DFT results

When tetragonal PdNi9Al2 (#123) ((001)-plane biaxial strain: -3%) is calculated with GGA-PBE, the lattice constant a is 3.492 Å, the lattice constant c is 11.11 Å, the density is 8.440 g/cm³, the mean distance to the nearest neighbour is 2.469 Å, the shortest distance from Al to its first shell of neighbours is 2.469 Å and the longest distance from Al to its first shell of neighbours is 2.524 Å.
When orthorhombic SiVP3 (#62) is calculated with GGA-PBE, the lattice constant a is 6.000 Å, the lattice constant b is 9.624 Å and the lattice constant c is 6.042 Å.
As measured, TlI (Pm-3m) has a = 4.211 Å (high-temperature cubic, powder, 293 K, metastable at room temperature, X-ray diffraction) and a density of 7.45 g/cm³ (red cubic). When cubic TlI is calculated with r2SCAN+rVV10, the lattice constant a is 4.196 Å, the density is 7.448 g/cm³, the mean distance to the nearest neighbour is 3.634 Å and the shortest distance from Tl to another atom is 3.634 Å.
We ran GGA-PBEsol on rhombohedral Si5C4Ge (#160) (7.5 GPa) and found that its lattice constant a is 3.009 Å, its lattice constant c is 43.74 Å, its density is 3.792 g/cm³, its mean distance to the nearest neighbour is 1.910 Å, its shortest distance from C to its first shell of neighbours is 1.844 Å and its longest distance from C to its first shell of neighbours is 1.887 Å.
When rhombohedral Ta2SSe3 (#160) ((0001)-plane biaxial strain: -3%) is calculated with PBE+D3(BJ), the lattice constant a is 6.588 Å, the lattice constant c is 18.80 Å, the density is 8.895 g/cm³, the mean distance to the nearest neighbour is 2.518 Å, the shortest distance from S to its first shell of neighbours is 2.446 Å and the longest distance from S to its first shell of neighbours is 2.448 Å.
We ran GGA-PBEsol on tetragonal PbAl2ZrO6 (#123) and found that its lattice constant a is 3.693 Å, its lattice constant c is 7.468 Å, its density is 7.310 g/cm³, its mean distance to the nearest neighbour is 1.989 Å, its shortest distance from Pb to its first shell of neighbours is 2.612 Å and its longest distance from Pb to its first shell of neighbours is 2.825 Å.
When ScMn6Sn6 (P6/mmm) is measured, a = 5.465, c = 8.961 Å (powder X-ray diffraction). We ran GGA-PBE on ScMn6Sn6 (P6/mmm) and found that its lattice constant a is 5.405 Å and its lattice constant c is 8.943 Å.
When trigonal MgNi2O3 (#164) is calculated with GGA-PBEsol, the lattice constant a is 2.971 Å, the lattice constant c is 7.113 Å, the density is 5.793 g/cm³, the mean distance to the nearest neighbour is 2.084 Å, the shortest distance from Mg to its first shell of neighbours is 2.084 Å and the longest distance from Mg to its first shell of neighbours is 2.084 Å.